Compound	Symmetry	Case	Method	Remark	Result	expt.
Ti7NbN8	Fm-3m	at 600 K	r²SCAN	metallic, and in good metals electrons carry most of the heat; by r2SCAN, their part is 27 W/(m K) at 300 K; the lattice part leaves out scattering by electrons, so may be too high	lattice thermal conductivity κL 14 W/mK; lattice thermal conductivity without isotope scattering 14 W/mK; lattice thermal conductivity including grain-boundary scattering (100 nm grains) 7.6 W/mK; phonon thermal diffusivity Dph 3.4 mm²/s; volumetric heat capacity at constant volume 3.97 MJ/(m³ K); specific-heat-weighted anharmonic phonon linewidth in percent of frequency 3.1	-
zinc silicate-III	-	at 600 K	r²SCAN	-	phonon thermal conductivity along the a axis 4.1 W/mK; κph ∥ b 5.5 W/mK; c-axis lattice thermal conductivity 5.7 W/mK	-
F7ScSr2	P21/c	at 300 K	r²SCAN	-	phonon thermal conductivity along the a axis 1.7 W/mK; κph ∥ b 1.7 W/mK; c-axis lattice thermal conductivity 1.8 W/mK	-
Mg2MnO6Sn	R3	at 600 K	r2SCAN+U	-	phonon thermal conductivity along the a axis 6.2 W/mK; κph ∥ b 6.2 W/mK; c-axis lattice thermal conductivity 6.5 W/mK	-
ZnAu2O4	I41/amd	at 600 K	r²SCAN	-	lattice thermal conductivity κL 4.4 W/mK; lattice thermal conductivity without isotope scattering 4.4 W/mK; lattice thermal conductivity including grain-boundary scattering (100 nm grains) 3.7 W/mK; phonon thermal diffusivity Dph 1.6 mm²/s; volumetric heat capacity at constant volume 2.72 MJ/(m³ K); specific-heat-weighted anharmonic phonon linewidth in percent of frequency 4.0	-
Ca4N2S	Cmcm	at 600 K	r²SCAN	-	phonon thermal conductivity along the a axis 2.7 W/mK; κph ∥ b 1.9 W/mK; c-axis lattice thermal conductivity 2.0 W/mK	-
As4Ca3In2	Pnnm	at 600 K	r2SCAN+rVV10	-	phonon thermal conductivity along the a axis 0.74 W/mK; κph ∥ b 0.88 W/mK; c-axis lattice thermal conductivity 1.5 W/mK	-
α-Y2Si2O7	P-1	at 300 K	r²SCAN	-	lattice thermal conductivity κL 2.1 W/mK; lattice thermal conductivity without isotope scattering 2.1 W/mK; lattice thermal conductivity including grain-boundary scattering (100 nm grains) 1.9 W/mK; phonon thermal diffusivity Dph 0.89 mm²/s; volumetric heat capacity at constant volume 2.36 MJ/(m³ K); specific-heat-weighted anharmonic phonon linewidth in percent of frequency 2.2	Y2Si2O7 (C2/m): thermal conductivity = 5.4 W/(m K) (295 K)
Ga4MnS8Zn	C2	at 300 K	r²SCAN	-	phonon thermal conductivity along the a axis 9.7 W/mK; κph ∥ b 14 W/mK; c-axis lattice thermal conductivity 8.9 W/mK	-
Na8UO6	R-3	at 600 K	r2SCAN+rVV10	-	phonon thermal conductivity along the a axis 2.6 W/mK; κph ∥ b 2.6 W/mK; c-axis lattice thermal conductivity 1.1 W/mK	-
CoF4Fe	P21/c	at 300 K	r2SCAN+U	-	phonon thermal conductivity along the a axis 8.6 W/mK; κph ∥ b 7.5 W/mK; c-axis lattice thermal conductivity 8.7 W/mK	-
In3AsP2	Cc	at 600 K	r2SCAN+rVV10	-	phonon thermal conductivity along the a axis 13 W/mK; κph ∥ b 12 W/mK; c-axis lattice thermal conductivity 12 W/mK	-